First-principles data

HfCu3Se2S2 in Cmm2 by optB88-vdW -> calculated band gap 0.0 eV
TaWSSe3 in P3m1 by HSE12s -> calculated band gap 0.0 eV
CdPtNiPb in F-43m by r2SCAN-L -> density of states within about 0.2 eV of the Fermi level 0.549 states/eV per atom, mean Fermi velocity 5.395 10⁵ m/s
Na2PbGeSe4 in Cm by DFT-PBEsol -> calculated smallest direct gap 1.436 eV
ZrSSe in P21/m, (100) in-plane biaxial strain of -0.75% by QSGW -> calculated band gap 1.5 eV; vs measured: ZrSSe (P-3m1): band gap 1.46 eV (single crystal, n-type, approximate)
ZrTi in P-6m2, 3 + 3 superlattice by DFT-PBEsol -> volume 20 Å³/atom
LaBiSc2O6 in R3 by DFT-HSE06 -> calculated smallest direct gap 4.315 eV
SrPdAs in P63/mmc by TM -> density of states within about 0.2 eV of the Fermi level 0.698 states/eV per atom
Ga4Te3Se in P3m1, at 6 GPa by M08-HX -> calculated smallest direct gap 3.632 eV
HfNiZn2 in F-43m by DFT-PBEsol -> bulk modulus 145 GPa
PdAuAgIn in I-4m2, -1.2% biaxial strain in the (100) plane by DFT-HSE06 -> volume 17 Å³/atom
VRuIr2O8 in Immm by PBEsol+SOC -> calculated band gap 0.0 eV
pyrite-type SiN2, under uniaxial strain of +2% in the [111] direction by N12 -> static dielectric constant 11
TiSn3S3Se5 in P3m1 by PET-MAD-S 1.6+D3(BJ) (machine-learned potential) -> elastic constant C44 9.53 GPa, Poisson's ratio (Hill average) 0.261
Cs2K2ZnSb2 in R-3m by DFT (LDA) -> calculated smallest direct gap 1.290 eV
AgAu2TeSe3I in Cm, under uniaxial strain of +3% in the [001] direction by rev-vdW-DF2 (remark: doubtful: it relaxed to a cell whose proportions differ from the given one's by over 8%) -> volume 28 Å³/atom
CaPbTeBr2 in P2/m by optB88-vdW -> bulk modulus 22 GPa
Ag4Si in I-42m by r2SCAN+D3(BJ) -> formation energy 0.1 eV/atom
GaAsO4 in C2221 by vdW-DF2 -> volume 16 Å³/atom; vs measured: GaAsO4 (P3121): volume 13.61 Å³/atom (173 K, diffraction)
CoSiN2 in P63/mmc by vdW-DF2 -> elastic constant C33 565.9 GPa, elastic constant C44 95.17 GPa, Poisson's ratio (Hill average) 0.272, longitudinal speed of sound in a polycrystal 7.972 km/s, transverse speed of sound in a polycrystal 4.464 km/s, elastic Debye temperature 675.8 K
Ag3Au3O4 in R-3m by SCAN+rVV10 -> volume 16 Å³/atom
wurtzite ZnO in P63mc, +2% uniaxial strain along [11-20] by Tersoff (force field) -> volume 12 Å³/atom; vs measured: unstrained ZnO (P63mc): volume 11.90 Å³/atom (293 K, diffraction)
BaTa2O6 in P-31m by DFT-PBEsol (remark: without LO-TO splitting) -> highest zone-center phonon frequency 759 cm-1
ScAlN2 in P4mm by DFT-HSE06 -> calculated smallest direct gap 1.321 eV